formula, symmetry, case, observed, theory, remark, result
Li-Pt-In compound Li2PtIn, "F-43m, No. 216", -, -, DFT-LDA, -, N(E) within ~0.2 eV of EF 0.344 states/eV per atom; average Fermi velocity 9.004 10⁵ m/s
TiHfCN, "P4/mmm, No. 123", -, -, DFT (r2SCAN), -, N(E) within ~0.2 eV of EF 0.277 states/eV per atom; average Fermi velocity 7.084 10⁵ m/s; arithmetic mean of the Voigt and Reuss shear moduli 203.0 GPa; isotropic Young's modulus in the Voigt–Reuss–Hill (VRH) scheme 486.7 GPa; second-order elastic constant C11 555.0 GPa; second-order elastic constant C12 163.4 GPa
KTaS3 (potassium tantalum sulfide), "Pm-3m, No. 221", -, -, LAK, -, N(E) within ~0.2 eV of EF 0.230 states/eV per atom
Ga, Cmce, -0.5% uniaxial strain along [100], -, DFT (PBE), -, N(E) within ~0.2 eV of EF 0.211 states/eV per atom; average Fermi velocity 7.951 10⁵ m/s; strain energy 0.101 meV/atom; tension-positive uniaxial stress -0.257 GPa
CaC6 (calcium carbide), "Pm-3m, No. 221", constrained to the CaB6 lattice, -, DFT (PBEsol), -, N(E) within ~0.2 eV of EF 0.475 states/eV per atom
Pt-Rh compound PtRh, "I4_1/amd, No. 141", -, -, PBE+SOC, -, N(E) within ~0.2 eV of EF 1.631 states/eV per atom; average Fermi velocity 3.375 10⁵ m/s
fluorite-type PtGa2, "Fm-3m, No. 225", constrained to the AuGa2 lattice, -, WC, -, N(E) within ~0.2 eV of EF 0.460 states/eV per atom; average Fermi velocity 8.939 10⁵ m/s
AlB2-type tantalum diboride, -, "ε = -3.6% along [11-20], all other strain components zero", -, DFT (PBE), -, N(E) within ~0.2 eV of EF 0.332 states/eV per atom; average Fermi velocity 8.715 10⁵ m/s; strain energy 25.72 meV/atom; tension-positive uniaxial stress -24.71 GPa
A15 trivanadium silicide, "Pm-3n, No. 223", -, -, DFT (PBE), -, N(E) within ~0.2 eV of EF 1.473 states/eV per atom
rock-salt NbC, Fm-3m, at 3 GPa, -, RPBE, -, N(E) within ~0.2 eV of EF 0.373 states/eV per atom; average Fermi velocity 8.002 10⁵ m/s; isotropically averaged Drude plasma energy 7.439 eV; direction-averaged resistivity scaling figure of merit (ρ0λ) 7.185 10⁻¹⁶ Ω m²
Ca3SnN, Pm-3m, -, -, vdW-DF-C09, -, N(E) within ~0.2 eV of EF 0.717 states/eV per atom
niccolite (nickel arsenide), -, +2% biaxial strain parallel to (0001), -, DFT-LDA, -, N(E) within ~0.2 eV of EF 0.599 states/eV per atom; average Fermi velocity 5.249 10⁵ m/s; strain energy 8.203 meV/atom; ⟨σ∥⟩ (tension positive) 4.845 GPa
CaGe (calcium germanide), "Cmcm, No. 63", -, -, DFT (PBEsol), -, N(E) within ~0.2 eV of EF 0.439 states/eV per atom; isotropically averaged Drude plasma energy 3.206 eV
TaGa3, I4/mmm, -, -, DFT (PBEsol), -, N(E) within ~0.2 eV of EF 0.194 states/eV per atom; arithmetic mean of the Voigt and Reuss shear moduli 87.07 GPa; isotropic Young's modulus in the Voigt–Reuss–Hill (VRH) scheme 216.7 GPa; second-order elastic constant C11 247.6 GPa; second-order elastic constant C12 113.9 GPa; second-order elastic constant C13 71.72 GPa
hexagonal PtSn, -, "under biaxial strain of -3.6% in the (0001) plane, other dimensions fixed", -, DFT (PBEsol), -, "N(E) within ~0.2 eV of EF 0.343 states/eV per atom; average Fermi velocity 9.823 10⁵ m/s; isotropically averaged Drude plasma energy 7.542 eV; ħω_p,ab 8.175 eV; Drude ħω_p (c-axis component) 6.082 eV; direction-averaged resistivity scaling figure of merit (ρ0λ) 9.885 10⁻¹⁶ Ω m²"
Cu3Au-type PdCu3, -, constrained to the AuCu3 lattice, -, PBE+SOC, -, N(E) within ~0.2 eV of EF 0.370 states/eV per atom
Mo2IrCu, Pmm2, -, -, DFT (PBEsol), -, N(E) within ~0.2 eV of EF 0.684 states/eV per atom; average Fermi velocity 3.934 10⁵ m/s; arithmetic mean of the Voigt and Reuss shear moduli 119.1 GPa; isotropic Young's modulus in the Voigt–Reuss–Hill (VRH) scheme 313.6 GPa; isotropically averaged Drude plasma energy 5.160 eV; direction-averaged resistivity scaling figure of merit (ρ0λ) 8.991 10⁻¹⁶ Ω m²
Rh-Pt-Ti compound RhPtTi2, "P4/mmm, No. 123", -, -, DFT (r2SCAN), -, N(E) within ~0.2 eV of EF 1.118 states/eV per atom; average Fermi velocity 3.540 10⁵ m/s
NaCl-type lanthanum monoselenide, -, -, -, DFT-LDA, -, N(E) within ~0.2 eV of EF 0.501 states/eV per atom; average Fermi velocity 8.415 10⁵ m/s; arithmetic mean of the Voigt and Reuss shear moduli 32.55 GPa; isotropic Young's modulus in the Voigt–Reuss–Hill (VRH) scheme 86.43 GPa; second-order elastic constant C11 208.4 GPa; second-order elastic constant C12 21.21 GPa
ordered Ta0.5Nb0.5Mo, "Fm-3m, No. 225", -, -, DFT (r2SCAN), -, N(E) within ~0.2 eV of EF 0.559 states/eV per atom; average Fermi velocity 8.302 10⁵ m/s; isotropically averaged Drude plasma energy 8.290 eV; direction-averaged resistivity scaling figure of merit (ρ0λ) 6.654 10⁻¹⁶ Ω m²
alpha-titanium, -, at 9 GPa, Ti (P63/mmc) at ambient pressure: plasma energy 2.52 eV (Drude fit by eye to infrared optical constants), DFT (r2SCAN), -, "N(E) within ~0.2 eV of EF 0.844 states/eV per atom; average Fermi velocity 3.155 10⁵ m/s; isotropically averaged Drude plasma energy 4.157 eV; ħω_p,ab 4.085 eV; Drude ħω_p (c-axis component) 4.298 eV; direction-averaged resistivity scaling figure of merit (ρ0λ) 11.42 10⁻¹⁶ Ω m²"
anti-NiAs-type niobium mononitride, -, +1% biaxial strain parallel to (0001), "NbN (Fm-3m): plasma energy 8.89 eV (film, Drude-Lorentz fit to a published dielectric function), plasma energy 10.6 eV (film, ellipsometry)", DFT (r2SCAN), -, "N(E) within ~0.2 eV of EF 0.183 states/eV per atom; average Fermi velocity 4.645 10⁵ m/s; isotropically averaged Drude plasma energy 3.191 eV; ħω_p,ab 2.993 eV; Drude ħω_p (c-axis component) 3.555 eV; direction-averaged resistivity scaling figure of merit (ρ0λ) 23.87 10⁻¹⁶ Ω m²"
TaCu2Ga, Fm-3m, -, -, WC, doubtful, N(E) within ~0.2 eV of EF 0.484 states/eV per atom
Al2PN, P-4m2, -, -, DFT (PBE), doubtful, N(E) within ~0.2 eV of EF 0.083 states/eV per atom